Cu3PAs (P-6m2), at 8 GPa by DFT (PBEsol) => volume 16 Å³ per atom
orthorhombic Co$_{6}$Fe$_{5}$Pt (Pmmm, No. 47), shear strain of +1.8% between the [100] and [001] directions by PET-OMat-S (machine-learned potential) => energy relative to the unstrained cell 1.491 meV/atom, shear stress 2.251 GPa
trigonal PtRu$_{5}$ (P$\bar{3}$m1, No. 164) by MACE-MPA-0 (machine-learned potential) => formation energy 0.1 eV per atom
monoclinic Al$_{3}$As$_{6}$GaIn$_{2}$ (Cm, No. 8) by DFT (PBE) => shortest distance from Ga to its first shell of neighbours 2.501 Å, longest distance from Ga to its first shell of neighbours 2.519 Å
w-BN (P63mc) by DFT (PBEsol) (remark: without LO-TO splitting) => highest zone-center phonon frequency 1119 cm⁻¹ [experimental value: BN (hexagonal, AA' stacking, P63/mmc): highest zone-centre phonon = 1367 cm⁻¹ (infrared spectroscopy)]
TaNbO5 (Pm), -1% uniaxial strain along [001] by HSE06@PBE => theoretical smallest direct gap 4.364 eV
ZnCl2 (Pnnm) by DFT (PBEsol) (remark: without LO-TO splitting) => highest zone-center phonon frequency 300 cm⁻¹
orthorhombic Fe$_{2}$Mn (Fmmm, No. 69), (001) plane strained biaxially by -1.5% by DFT (PBEsol) => lattice constant a 2.719 Å, lattice constant b 3.853 Å, lattice constant c 12.02 Å, density 8.792 g/cm³, mean distance to the nearest neighbour 2.358 Å, shortest distance from Mn to its first shell of neighbours 2.358 Å
tetragonal CdPbS$_{2}$ (P4/mmm, No. 123) by DFT (PBEsol) => density of states within about 0.2 eV of the Fermi level 0.139 states/eV per atom
monoclinic AlIn$_{2}$N$_{4}$Y (P2/m, No. 10) by PET-OMAD-S (machine-learned potential) => shear modulus (Hill average) 93.54 GPa, Young's modulus (Hill average) 235.0 GPa, Poisson's ratio (Hill average) 0.256, longitudinal speed of sound in a polycrystal 6.421 km/s, transverse speed of sound in a polycrystal 3.676 km/s, elastic Debye temperature 530.5 K
In3Ga2Sb5 (R3m), -3% biaxial strain in the (0001) plane by DFT (PBEsol) => strain normal to the (0001) plane 1.825 %
trigonal MoN$_{2}$Ti (P$\bar{3}$m1, No. 164), with the lattice vectors of ZrMoN$_{2}$ by DFT (PBEsol) (remark: without LO-TO splitting) => highest zone-center phonon frequency 473 cm⁻¹
In2GaAlSb4 (P-4m2, no. 115) by DFT (PBE) => volume 33 Å³ per atom
Sn3S4Se2, sheet, +0.5% biaxial strain in its plane by DFT (PBEsol) => hole mass (harmonic mean over directions) 0.464 m_e
Ca2ZnO3 (Immm), +1.2% biaxial strain in the (001) plane by rigid-ion Morse (force field) => volume 12 Å³ per atom
In2NCl (R3m) by PBE+D3(BJ) => mean electron effective mass 0.36 electron masses
monoclinic Al$_{2}$GaIn$_{2}$Sb$_{5}$ (C2, No. 5) by PET-OMat-S (machine-learned potential) => lowest optical phonon at the zone centre (negative if imaginary) 53.38 cm⁻¹
antiperovskite CFe$_{3}$Zn by PET-OMat-S (machine-learned potential) => shear modulus (Hill average) 85.95 GPa, Young's modulus (Hill average) 221.1 GPa, elastic constant C11 363.4 GPa, elastic constant C12 76.73 GPa, elastic constant C44 60.23 GPa, Poisson's ratio (Hill average) 0.286
rhombohedral ordered CoGe$_{0.25}$Si$_{0.75}$ (R3, No. 146) by GFN1-xTB (tight binding) (remark: without LO-TO splitting) => highest zone-center phonon frequency 411 cm⁻¹
tetragonal BGe$_{2}$Sc$_{2}$ (I4/mmm, No. 139) by revTPSS => formation energy -0.1 eV per atom
rhombohedral In$_{6}$O$_{12}$W (R$\bar{3}$, No. 148), (0001) plane strained biaxially by +3% by DFT (PBEsol) => mean electron effective mass 0.24 electron masses
Ge7Si (Cmm2), +2% biaxial strain in the (001) plane, other dimensions held by MS2 => energy relative to the unstrained cell 10.39 meV/atom, mean in-plane stress, positive in tension 3.553 GPa
NiPd (P-6m2) by EAM (force field) => shear modulus (Hill average) 45.72 GPa, Young's modulus (Hill average) 124.7 GPa, elastic constant C11 228.4 GPa, elastic constant C12 136.7 GPa, elastic constant C13 98.55 GPa, elastic constant C33 245.5 GPa
MgMnSe2 (P-4m2) by DFT-LDA => largest spin moment on one atom 4.448 μB
orthorhombic BrI$_{2}$PbRb (Pmmm, No. 47), at 2 GPa by DFT-LDA => volume 37 Å³ per atom
orthorhombic CFe$_{2}$Zn$_{2}$ (Cmcm, No. 63) by DFT (PBE) => lattice constant a 2.607 Å, lattice constant b 25.67 Å, lattice constant c 9.733 Å
monoclinic CdPbSe$_{2}$ (Cm, No. 8), with the lattice vectors of PbZnSe$_{2}$ by DFT-LDA => theoretical band gap 0.0 eV
trigonal Nb$_{3}$S$_{7}$SeW (P3m1, No. 156), at 3 GPa by WC (remark: doubtful) => density of states within about 0.4 eV of the Fermi level 0.533 states/eV per atom
trigonal CdHg$_{3}$Se$_{6}$Zn$_{2}$ (P3m1, No. 156) by Stillinger-Weber (force field) (remark: without LO-TO splitting) => highest zone-center phonon frequency 313 cm⁻¹
half-Heusler ScPtSb (F-43m) by DFT (PBEsol) (remark: without LO-TO splitting) => highest zone-center phonon frequency 228 cm⁻¹
Bi2STe2 (R3m), at 1.5 GPa by PBE+D3(BJ) => lattice constant a 4.228 Å, lattice constant c 28.51 Å, density 7.962 g/cm³, mean distance to the nearest neighbour 2.952 Å, shortest distance from Te to its first shell of neighbours 3.014 Å, longest distance from Te to its first shell of neighbours 3.256 Å [experimental value: Bi2STe2 (tetradymite, R-3m) at ambient pressure: density = 7550 kg/m³]
TaNbN2 (Cm) by DFT (PBE) => formation energy -1.1 eV per atom